r²SCAN+rVV10 gives the (110) surface of Cu4OSe (space group P-43m) (6.6 Å film) a VBM depth below vacuum of 5.29 eV.

rev-vdW-DF2 gives tetragonal Fe₂AsCl (space group P4mm, tetragonal) a D(E) averaged from about 0.2 eV below to about 0.2 eV above EF of 0.512 states/eV per atom, a mean Fermi velocity ⟨vF⟩ of 2.831 10⁵ m/s, a degree of spin polarisation around EF of 16.75 % and a maximum site-projected spin moment of 2.291 μB.

GGA-PBEsol gives a neutral oxygen monovacancy (next to 1 Mg and 2 Si) in monoclinic MgSiO₃ (space group C2/m, monoclinic) (30-atom cell, chemical potentials of the pure elements) a formation energy E_f of 6.59 eV.

SevenNet-0 (machine-learned potential) predicts that B3 AlSb(110) surface (8.7-Å-thick slab) has a surface energy of 0.45 J/m².

HSE06@PBE predicts that a sheet of Mg₄I₃Br₅ has a computed largest Eg near the Fermi energy of 5.009 eV and a computed gap between the highest occupied and lowest unoccupied levels of 5.009 eV.

GGA-PBEsol gives rhombohedral W₄Re (space group R3̄m, rhombohedral) an atomic volume of 15.5 Å³/atom.

LDA predicts that Li2SiGeO5 (space group Cc) has an energy relative to the composition-weighted average of Li₂Si₂O₅ and Li₂Ge₂O₅ in their Ccc2 forms of 4.078 meV per atom.

r²SCAN predicts that indium replacing palladium in tetragonal SrPd₂As₂ (space group P4/mmm, tetragonal) (with 25% indium) has a D(E) averaged from about 0.4 eV below to about 0.4 eV above EF of 0.329 states/eV per atom.

r²SCAN gives the (010) surface of WMo2 (space group Fmmm) (6.7 Å film) a D(E) averaged from about 0.2 eV below to about 0.2 eV above EF of 0.842 states/eV per atom.

LDA predicts that tetragonal RhAl₃(110) surface (space group P4/mmm, tetragonal) (4.0-Å-thick slab) has a D(E) averaged from about 0.2 eV below to about 0.2 eV above EF of 0.579 states/eV per atom.

GGA-PBEsol predicts that cubic RuAl₂Co (space group Fm3̄m, cubic) has a D(E) averaged from about 0.2 eV below to about 0.2 eV above EF of 0.515 states/eV per atom and a mean Fermi velocity ⟨vF⟩ of 4.674 10⁵ m/s.

r²SCAN+D3(BJ) predicts that a neutral S vacancy (site 2 of 5) in Sn3S5Se (space group P3m1) (36-atom cell, from the pure elements) (remark: doubtful: it includes the strain energy of another functional's geometry) has a formation energy E_f of 2.11 eV.

LDA gives neutral interstitial hydrogen in tetragonal perovskite NaTaO₃ (30-atom cell, chemical potentials of the pure elements) a formation energy E_f of 2.73 eV.

TPSS gives nitrogen replacing oxygen in tetragonal SrCu₂O₂ (space group I4₁/amd, tetragonal) (with 25% nitrogen) a net spin magnetization integrated over the cell of 1 μB and a maximum site-projected spin moment of 0.271 μB.

GGA-PBEsol predicts that monoclinic Al₆P₄SbAs(010) surface (space group Cm, monoclinic) (17.9-Å-thick slab) has a VBM depth below vacuum of 5.08 eV.

GGA-PBEsol gives selenium replacing iodine in hexagonal LiI (1 of 18 replaced) a computed largest Eg near the Fermi energy of 3.696 eV and a computed gap between the highest occupied and lowest unoccupied levels of 0.350 eV. When LiI (P63mc) is measured, the optical gap is 6.12 eV (film, exciton spectrum).

revPBE predicts that trigonal CoNi₂Si₆(101̄0) surface (space group P3̄m1, trigonal) (6.6-Å-thick slab) (remark: doubtful) has a D(E) averaged from about 0.2 eV below to about 0.2 eV above EF of 0.519 states/eV per atom.

GGA-PBEsol gives rhombohedral YZnPO(112̄0) surface (space group R3̄m, rhombohedral) (3.8-Å-thick slab) a VBM depth below vacuum of 4.77 eV.

rev-vdW-DF2 predicts that trigonal Ge₂SbGaTe₅ (space group P3m1, trigonal) has a D(E) averaged from about 0.4 eV below to about 0.4 eV above EF of 0.390 states/eV per atom.

r²SCAN+D3(BJ) predicts that B4 MgO has a computed minimum vertical band gap of 4.152 eV. As measured, MgO (magnesia, Fm-3m) has a band gap of 7.8 eV.

r²SCAN gives Si substituting for Ga in GaAlBi2 (space group P3m1) (under +2% of biaxial strain in the (0001) plane, 25% Si) a D(E) averaged from about 0.4 eV below to about 0.4 eV above EF of 0.186 states/eV per atom.

GGA-PBE gives rhombohedral SiGe (space group R3m, rhombohedral) a lattice parameter a of 3.963 Å and a cell parameter along the c axis of 38.76 Å.

WC gives orthorhombic SnGe₅(010) surface (space group Imm2, orthorhombic) (12.4 Å film with H-terminated surfaces) a VBM depth below vacuum of 4.13 eV.

GGA-PBEsol gives neutral interstitial oxygen in hexagonal ScTaInC (space group P6̄m2, hexagonal) (calculated in a cell of 32 atoms) a D(E) averaged from about 0.4 eV below to about 0.4 eV above EF of 0.331 states/eV per atom.

GGA-PBEsol gives tetragonal CsFe₂As₂(101) surface (space group I4/mmm, tetragonal) (3.6-Å-thick slab) a D(E) averaged from about 0.2 eV below to about 0.2 eV above EF of 0.696 states/eV per atom, a degree of spin polarisation around EF of -69.95 % and a maximum site-projected spin moment of 2.063 μB.

GGA-PBE predicts that rhombohedral Cd₂Hg₂ZnTe₅ (space group R3m, rhombohedral) has a computed bandgap of 0.00 eV.

GGA-PBEsol gives Nb2GaC MAX phase (space group P63/mmc) a lattice parameter a of 3.120 Å and a cell parameter along the c axis of 13.45 Å. Measurements on Nb2GaC (P63/mmc) find a = 3.13, c = 13.56 Å.

GGA-PBEsol gives a neutral gallium monovacancy in rhombohedral In₂GaAlO₆ (space group R3, rhombohedral) (calculated in a cell of 40 atoms) an average displacement of first-nearest-neighbor atoms away from the defect site of 0.165 Å and a largest displacement of a host atom of 0.300 Å.

LDA+U gives Na2SO4 (space group Cmcm) an atomic volume of 11.7 Å³/atom. In the lab, it shows a volume of 12.57 Å³/atom (diffraction).

GGA-PBEsol gives orthorhombic Ga₂PSb(100) surface (space group Pmn2₁, orthorhombic) (8.3-Å-thick slab) an electron affinity χ of 3.91 eV.

r²SCAN+SOC predicts that monoclinic Ge₃C (space group C2/m, monoclinic) has a D(E) averaged from about 0.4 eV below to about 0.4 eV above EF of 0.058 states/eV per atom.

LDA gives the (100) surface of HfO2 (space group P42/nmc) (5.3 Å film) a surface energy of 2.10 J/m².